Calculated properties

CoNi<sub>2</sub>Ga<sub>2</sub>Ge (P2<sub>1</sub>2<sub>1</sub>2<sub>1</sub>) / r²SCAN / largest atomic magnetic moment 0.81 μB / magnetization 0.00 T / modulus of the electron spin polarization P(E<sub>F</sub>) 0.00 % / E(lowest non-FM order) − E(FM) -19 meV per magnetic atom
CoPt (I4<sub>1</sub>/amd) / r²SCAN / largest atomic magnetic moment 2.14 μB / magnetization 1.05 T / modulus of the electron spin polarization P(E<sub>F</sub>) 55 % / E(lowest non-FM order) − E(FM) 94 meV per magnetic atom [observed: CoPt (L1_0, P4/mmm): saturation magnetisation 1.01 T; CoPt (P4/mmm): ordered moment 1.7 μB (for Co, on a powder)]
Cr3Ga (Fm-3m) / r²SCAN / largest atomic magnetic moment 2.76 μB / magnetization 0.64 T / modulus of the electron spin polarization P(E<sub>F</sub>) 74 %
Co<sub>3</sub>Cm<sub>5</sub>NbO<sub>13</sub> (P2<sub>1</sub>) / r²SCAN+U / largest atomic magnetic moment 6.38 μB / magnetization 0.00 T / E(lowest non-FM order) − E(FM) -29 meV per magnetic atom